Calculated properties

Formula; Space group; System; Functional; Volume [Å³ per atom]; experiment
corundum-type In2O3; R-3c; -; r2SCAN; 12.8; volume = 12.61 Å³/atom (diffraction)
ordered Sn0.25Si0.75; P3m1; -0.8% biaxial strain in the (0001) plane; r2SCAN; 23.2; -
CPRu; Pmm2; -; PBE; 11.8; -
MoSTe; R3m; -1.6% biaxial strain in the (0001) plane; r²SCAN+D3(BJ); 20.8; -